body-centered tetragonal indium by DFT-PBE -> elastic Debye temperature 79.91 K; vs experimental value: Debye temperature = 109 K (tetragonal)
Al3NP2 (Imm2) by PET-OMat-S (machine-learned potential) -> lowest optical phonon at the zone centre (negative if imaginary) 147.5 cm⁻¹, mean lattice thermal conductivity at 300 K 39.35 W/(m K), mean lattice thermal conductivity at 300 K with a single isotope of each element 39.35 W/(m K)
fluorite-type cobalt disilicide (Fm-3m), uniaxial [001] strain of -3% by DFT-PBEsol -> density 5.140 g/cm³, mean distance to the nearest neighbour 2.295 Å, shortest distance from Si to its first shell of neighbours 2.295 Å, longest distance from Si to its first shell of neighbours 2.295 Å, mean transverse strain 1.143 %; vs experimental value: unstrained CoSi2 (CaF2 type, Fm-3m): density = 4.92 g/cm³
AgBr (silver bromide) (Fm-3m), lattice parameters set to AgCl values by PBE+D3(BJ) -> calculated band gap 1.01 eV; vs experimental value: unstrained AgBr (rock-salt, Fm-3m): band gap = 2.7 eV
lithium silicide (Li3Si) (Pm-3m) by DFT-PBE -> volume 15.7 Å³/atom
cesium mercury bromide (CsHgBr3) (Pm-3m) by PBE+D3(BJ) -> energy of formation -1.21 eV/atom
half-Heusler lithium zinc nitride by DFT-PBEsol -> energy of formation -0.36 eV/atom; vs experimental value: formation enthalpy = -137 kJ/mol (powder, high-temperature oxide melt drop solution calorimetry)
Na4HI3 (Pm-3m) by DFT-PBEsol -> shear modulus (Hill average) 9.61 GPa, Young's modulus (Hill average) 24.26 GPa, highest zone-centre vibration of the computed cell 251.0 cm⁻¹, Poisson's ratio (Hill average) 0.262, longitudinal speed of sound in a polycrystal 3.035 km/s, transverse speed of sound in a polycrystal 1.723 km/s
ZrCoAs (F-43m) by DFT-r2SCAN -> hole mass (harmonic mean over directions) 1.169 m_e
intermetallic WNb (Pm-3m) by DFT-r2SCAN -> phonon-limited resistivity at 300 K 4.7 μΩ cm
AlB2-type hafnium diboride, at a pressure of 2.5 GPa by DFT-PBEsol -> volume 9.7 Å³/atom; vs experimental value: HfB2 (P6/mmm) at ambient pressure: volume = 9.90 Å³/atom (diffraction)
ordered Sn0.125Si0.875 (P3m1) by DFT-PBEsol -> elastic constant C33 188.4 GPa, elastic constant C44 40.69 GPa, Poisson's ratio (Hill average) 0.266, Vickers hardness (empirical estimate) 6.924 GPa, longitudinal speed of sound in a polycrystal 6.880 km/s, transverse speed of sound in a polycrystal 3.887 km/s